Ni2ZrSb [Fm-3m], (111) surface, no spin by DFT-PBE -> work function 4.63 eV
AuCu3-type YPt3 by DFT-r2SCAN -> formation energy from the elements -1.06 eV per atom [experiment: formation enthalpy = -347.6 kJ/mol, or -0.9007 eV/atom (direct synthesis calorimetry)]
Li3(TeO3)(OH) [P21/m] by r2SCAN+rVV10 -> hole polaron level above the VBM 1.14 eV, hole self-trapping energy 0.40 eV
GaAs with 40% AlAs, doped with 10^19.2 cm⁻³ Be and 10^19.5 cm⁻³ Te, grown at 850 °C with anion share 0.7 by VASP (PBEsol) -> log₁₀(solubility/cm⁻³) 20.71, thermodynamic supersaturation -0.271 eV
CsLaCdS3 [#63] by r2SCAN+rVV10 -> density ρ 4.36 g/cc, E_compound − E_competing phases 6 meV/atom, atomization energy per atom 4.32 eV per atom
Tl2Sn2S3 [#15] by DFT-HSE06 -> computed VBM–CBM gap 1.10 eV
SrCa4O5 [#12] by GW (G0W0@r2SCAN) -> computed VBM–CBM gap 6.29 eV
KWO3 [#221] by DFT-r2SCAN -> density ρ 7.45 g/cc, E_compound − E_competing phases -18 meV/atom, atomization energy per atom 5.80 eV per atom, total DOS at the Fermi energy 0.20 per eV per atom
NaYTe2 [#166] by DFT-r2SCAN -> formation energy from the elements -1.59 eV per atom
Cs6S11 [#1] by r2SCAN+rVV10 -> magnetization M 0.00 Bohr magnetons per atom
LiCu2I3 [#44] by r2SCAN+rVV10 -> formation energy from the elements -0.55 eV per atom
TlBi2CuSe4 [R3m] by DFT-r2SCAN -> density ρ 7.56 g/cc, E_compound − E_competing phases 22 meV/atom, atomization energy per atom 2.98 eV per atom
MoSe2, doped with 10^19.3 cm⁻³ Nb, grown at 800 °C with anion share 1 by VASP (PBEsol) -> log10 of the hole concentration in cm⁻³ 18.85, acceptor ionization energy 0.0840 eV, log₁₀(solubility/cm⁻³) 20.58, thermodynamic supersaturation -0.596 eV
HF with TFA additive at 200 °C, 5000 Pa by B3LYP-D3(BJ) saddle energies with OrbMol vibrations in Eyring rates (remark: the pressure is the additive's, beside 1,000 Pa of HF) -> nitride etch rate via the additive pathway normalized to the total nitride etch rate 0.99, common logarithm of the nitride etching rate in nanometres per minute -0.99, decimal logarithm of the selectivity in favour of nitride 5.85
BaSrAl6 [#51] by DFT-r2SCAN -> magnetization M 0.00 Bohr magnetons per atom
ThPtInGe2 [#107], (110) slab by r2SCAN+rVV10 -> work function 4.29 eV